Simulation summary

| Crystal | Space group | Theory | Volume [Å³ per atom] | measured |
|---|---|---|---|---|
| orthorhombic dilithium cuprate (Li2CuO2) | Immm | hybrid DFT (HSE06) | 9.7 | volume = 9.85 Å³/atom (diffraction) |
| hexagonal IrSnYb | P-62m | DFT (r2SCAN) | 20.8 | - |
| wurtz-kesterite Li2Se4SnZn | - | r2SCAN+rVV10 | 24.4 | volume = 24.45 Å³/atom (296 K, diffraction) |
| GdHg | Pm-3m | DFT (PBE) | 26.7 | volume = 25.72 Å³/atom (diffraction) |
| tetragonal BaPtRh | P4122 | DFT (PBE) | 21.0 | - |
| trigonal Cl3S4SbV2 | P3 | DFT (r2SCAN) | 25.3 | - |
| trigonal AcF4Na | P3 | r2SCAN0 | 14.8 | - |
| tetragonal RhSiY4 | P4/mcc | DFT (r2SCAN) | 25.3 | - |
| tetragonal Ga2Ti | I41/amd | DFT (r2SCAN) | 15.4 | - |
| Li2Co3NbO8 | P63mc | r2SCAN+U | 9.3 | - |
| orthorhombic B5CoTaV | Amm2 | DFT (r2SCAN) | 8.3 | - |
| rhombohedral B3GeNa | R-3m | DFT (r2SCAN) | 12.3 | - |
| hexagonal BCo3Mn3P2 | P-62m | DFT (r2SCAN) | 10.7 | - |
| rhombohedral F6InTa | R-3 | DFT (r2SCAN) | 19.1 | - |
| Ac3AgSnS7 | P63 | hybrid DFT (HSE06) | 29.9 | - |
| monoclinic copper thiogallate (CuGaS2) | Cm | DFT (r2SCAN) | 18.6 | CuGaS2 (I-42d): volume = 18.72 Å³/atom (diffraction) |